First-principles data

When Ca₂Ir₂Ge [Immm] is calculated with r²SCAN, the formation energy per atom is -0.64 eV per atom.
When Mn₇F₁₈ [R3̄] is calculated with r²SCAN+U+rVV10, the bipolar splitting energy is 0.00 eV.
We ran r²SCAN+rVV10 on NdBi [Fm3̄m] and found that its V/N is 34.0 Å³/atom. Measurements on it find a volume of 33.14 Å³/atom (diffraction).
When CuBe₄Al [F4̄3m] is calculated with r²SCAN, the shear modulus μ is 118 GPa and the modulus of elasticity is 272 GPa.
We ran r²SCAN on BeGa₂O₄ [Fd3̄m] and found that its net magnetization is 0.00 μB per atom.
When K₃P₇S₁₉ [P1] is calculated with r²SCAN+rVV10, the V/N is 24.1 Å³/atom.
When Li₂Fe₅S₈ [P2] is calculated with r²SCAN, the net magnetization is 0.27 μB per atom.
We ran r²SCAN on SmOs₂Si₂ [I4/mmm] and found that its formation energy per atom is -0.78 eV per atom.
We ran r²SCAN on V2CrBC2 [Cmcm] and found that its net magnetization is 0.00 μB per atom.
We ran r²SCAN on MnAsO4·H2O [C2/c] and found that its maximum local magnetic moment is 3.26 Bohr magnetons, its saturation magnetic polarisation J_s is 0.00 T and its lowest energy among non-FM spin configurations, referenced to FM is -10 meV per magnetic atom.
When WRu₃Ga₂ [C2/m] is calculated with r²SCAN, the net magnetization is 0.00 μB per atom.
When AlAsO₄ [F4̄3m] is calculated with GGA-PBE, the D_calc is 2.25 g/cm^3 and the cohesive energy is 5.07 eV per atom. As measured, AlAsO4 (trigonal, P3121) has a density of 3.25 g/cm³ (298 K).
We ran HSE on Zr₃O₄S₂ [Imm2] and found that its calculated lowest direct bandgap is 3.52 eV.
We ran r²SCAN on Ba₂O(O₂) [P4/mmm] and found that its calculated band-gap energy is 1.35 eV.
We ran r²SCAN+U on CrTi₂O₆ [C2/m] and found that its V/N is 10.1 Å³/atom.
We ran r²SCAN on Eu₂ZnH₄I₂ [C2] and found that its D_calc is 5.39 g/cm^3, its decomposition energy (negative if stable) is 42 meV atom⁻¹ and its cohesive energy is 2.82 eV per atom.